r2SCAN+rVV10 predicts that Ge2SiC [R-3m, rhombohedral] has a volume of 17.8 Å³/atom.

r2SCAN gives ordered Y2Si0.5Ge0.5Te [P2/m, monoclinic] a lattice parameter a of 7.343 Å, a unit cell dimension b of 4.239 Å, a length of lattice vector c of 7.520 Å, a density ρ of 5.338 g/cm³ and a mean NN distance of 2.962 Å.

evGW0@PBEsol predicts that SnBr2 [P-3m1] has a calculated smallest direct gap of 3.182 eV. As measured, SnBr2 (Pnma) has a band gap of 3.5 eV (single crystal, 300 K, optical absorption).

HSE06 gives Zn3Pb2S4Se [I-4m2, tetragonal] a calculated E_g of 0.50 eV.

r2SCAN predicts that IrCo2RuSi4 [Pmmm, orthorhombic] (at 5 GPa) has a lattice parameter a of 3.234 Å, a unit cell dimension b of 3.776 Å, a length of lattice vector c of 7.562 Å, a density ρ of 9.415 g/cm³, a mean NN distance of 2.473 Å and a shortest bond length from Si to its first coordination sphere of 2.467 Å.

PBEsol gives GdOH [R-3m] (on the lattice of AcOH) a stiffness matrix element C11 of 60.28 GPa, a stiffness matrix element C12 of 1.15 GPa, a stiffness matrix element C13 of -17.82 GPa, a stiffness matrix element C33 of -70.05 GPa, a stiffness matrix element C44 of 29.87 GPa and a maximum site-projected spin moment of 6.781 Bohr magnetons.

PBEsol predicts that ordered In0.5Al2.5PBi2 [Cm, monoclinic] has a volume of 28.5 Å³/atom.

HSE06 gives Ca3MgC4N8 [R-3m, rhombohedral] a compression modulus of 78 GPa.

HSE06 predicts that BaTeH6 [C2, monoclinic] has a calculated smallest direct gap of 2.283 eV.

PBEsol predicts that Fe3Sn2 [R-3m, rhombohedral] (+1% uniaxial strain along [0001]) has a volume of 15.6 Å³/atom.

HISS gives CrMo2Mn6Si3 [C2/m, monoclinic] a volume of 11.2 Å³/atom.

SCAN+rVV10 gives VSn2SSe5 [P3m1, trigonal] (remark: doubtful: it includes the strain energy of another functional's geometry) a heat of formation of -0.47 eV/atom.

LDA gives Y4PtGa3 [Imm2, orthorhombic] (remark: doubtful: it includes the strain energy of another functional's geometry) a heat of formation of -0.82 eV/atom.

r2SCAN-L predicts that Hf4InC2Sb [P-6m2, hexagonal] (at 2.5 GPa) has a volume of 17.2 Å³/atom.

PBEsol gives stannite Cu2CdGeSe4 [I-42m] a volume of 22.7 Å³/atom.

r2SCAN-L predicts that V6O [P-31m, trigonal] has a DOS near E_F (about ±0.2 eV) of 1.455 states/eV per atom.

LDA predicts that Ti4TaGe5 [P4/mmm, tetragonal] (remark: doubtful) has a refractive index at a wavelength of 193 nm of 1.533.

r2SCAN predicts that L12 TiCo3 [Pm-3m] (+0.8% uniaxial strain along [111]) (remark: doubtful) has a DOS near E_F (about ±0.2 eV) of 0.819 states/eV per atom, a mean carrier speed at the Fermi energy of 2.809 10⁵ m/s, a spin polarization around the Fermi energy of -92.73 %, a maximum site-projected spin moment of 1.292 Bohr magnetons, a total energy per atom referenced to zero strain of 0.785 meV/atom and a stress along the uniaxial loading direction (positive for tension) of 2.700 GPa.

HSE06+D3 predicts that CFN [P4/nmm, tetragonal] (remark: doubtful) has an orientationally averaged effective hole mass (harmonic average) of 2.652 m0.

HSE06 predicts that Nb5VCoAg [Pmm2, orthorhombic] (remark: doubtful: it includes the strain energy of another functional's geometry) has a heat of formation of 0.22 eV/atom.

PBEsol+DMFT gives L10 CoPt [P4/mmm] (-2.25% biaxial strain in the (001) plane, other dimensions held) a calculated E_g of 0.00 eV. Experimentally, unstrained CoPt (phase not stated) has a band gap of 0 eV (metallic, no gap).

PBEsol gives Sn3CdS4 [P-43m, cubic] (remark: doubtful: the cell is unstable against strain in DFT) a stiffness matrix element C11 of 42.13 GPa, a stiffness matrix element C12 of 42.50 GPa and a stiffness matrix element C44 of -36.66 GPa.

HSEsol gives C18H4Br4N4S4 [P-1] (at 2 GPa) (remark: doubtful) an electron effective mass of 0.99 m0.

PBEsol+DMFT predicts that Fe2AgGa3 [P4/mmm] (on the lattice of Fe2AgAl3) has a largest persistent d-electron local moment in the paramagnet of 0.518 Bohr magnetons, a largest equal-time local magnetic moment of any d shell of 1.765 Bohr magnetons and a quasiparticle mass enhancement of 1.642.

PET-OMat-S (machine-learned potential) predicts that ZrCu2Ni2In [P-4m2, tetragonal] has a frequency of the lowest Γ-point optical mode (negative values denote imaginary frequencies) of 72.06 cm-1.

PBEsol gives AgAlS2 [P42/m, tetragonal] a stiffness matrix element C13 of 3.66 GPa, a stiffness matrix element C33 of 61.21 GPa, a stiffness matrix element C44 of 2.69 GPa, a Poisson's ratio (Voigt–Reuss–Hill average) of 0.254, a v_L (polycrystal) of 2.353 km s⁻¹ and a transverse sound velocity v_t of the polycrystalline aggregate of 1.352 km s⁻¹.

r2SCAN+D3(BJ) gives GeGaSbSe [P3m1] a stiffness matrix element C13 of 14.82 GPa, a stiffness matrix element C33 of 21.80 GPa, a stiffness matrix element C44 of 10.67 GPa and a Poisson's ratio (Voigt–Reuss–Hill average) of 0.237.

r2SCAN+D3(BJ) predicts that AlSeCl [Pmmn, orthorhombic] (remark: doubtful: two programs disagree under rev-vdW-DF2) has a calculated E_g of 1.67 eV.

r2SCAN gives Cu5Zn4Tl [P4/mmm, tetragonal] a density ρ of 9.544 g/cm³, a mean NN distance of 2.571 Å, a lattice parameter a of 3.044 Å, a length of lattice vector c of 14.72 Å and an average of the 14 shortest interatomic distances from the Tl site of 2.997 Å.

r2SCAN predicts that ZnSiO3 ilmenite (+3.6% uniaxial strain along [0001], other dimensions held) (remark: doubtful) has an orientationally averaged effective hole mass (harmonic average) of 1.809 m0.

PBEsol gives ordered Ba0.5Ca0.5ZrO3 [Amm2, orthorhombic] (on the lattice of BaCaTi2O6) an electron effective mass of 0.50 m0.

PBEsol+D3(BJ) predicts that C17H22B10 [P-1, triclinic] (at 1.5 GPa) has a calculated E_g of 1.79 eV.